First-principles data

Mg2HfZrO6 (Fm-3m)
functional: HSE06@PBE
calculated Eg^dir: 2.225 eV

GaAlN2 (P4/mmm), ε_biax = +1.6% in the (001) plane
functional: PBE0@PBE
calculated Eg^dir: 3.750 eV

TaNbO5 (P2/m), sheared by +1.5% between the [001] and [010] axes
functional: HSE06@PBE
calculated Eg^dir: 3.838 eV

ScPb2TaO6 (C2/m)
functional: PBE
calculated Eg^dir: 2.372 eV

W2MoS3Se3, two-dimensional structure, uniaxial strain of +2.4% in the sheet plane, transverse to the shortest primitive vector
functional: PBE
calculated Eg^dir: 1.623 eV

TiWO5 (Pmn21), +1.5% biaxial strain parallel to (100), zero out-of-plane strain
functional: PBE
calculated Eg^dir: 1.898 eV

Rh2O3(III)-type indium oxide, ε_biax = -1.5% in the (001) plane
functional: PBE
calculated Eg^dir: 0.959 eV
observed: unstrained In2O3 (cubic, Ia-3): band gap 2.8 eV

cubic perovskite yttrium orthoaluminate, under an applied pressure of 5 GPa
functional: LDA
calculated Eg^dir: 3.413 eV

HfZrO4 (I-4m2), +4.5% shear strain between [110] and [001]
functional: r2SCAN
calculated Eg^dir: 4.858 eV

ZrSiO4 (F222)
functional: PBEsol
calculated Eg^dir: 4.882 eV

In2AlP2As (Imm2), same cell size and shape as In2GaP2As
functional: HSE06@PBE
calculated Eg^dir: 1.960 eV

ZB gallium arsenide, +2% axial strain along [111] at fixed cross-section
functional: GW (G0W0 from PBE)
calculated Eg^dir: 0.756 eV
observed: unstrained GaAs (F-43m): band gap 1.43 eV (bulk)

wurtzite beryllium oxide (P63mc), ε_biax = +1% in the (0001) plane
functional: PBE
calculated Eg^dir: 7.426 eV
observed: unstrained BeO (wurtzite, P63mc): band gap 10.6 eV

MgCdZn2S4 (P3m1), +1.5% biaxial strain in the (0001) plane
functional: HSE06+D3(BJ)
calculated Eg^dir: 2.794 eV

InScO3 (R32)
functional: rSCAN
calculated Eg^dir: 3.730 eV

AlScO3 (Pm-3m)
functional: PBEsol
calculated Eg^dir: 2.267 eV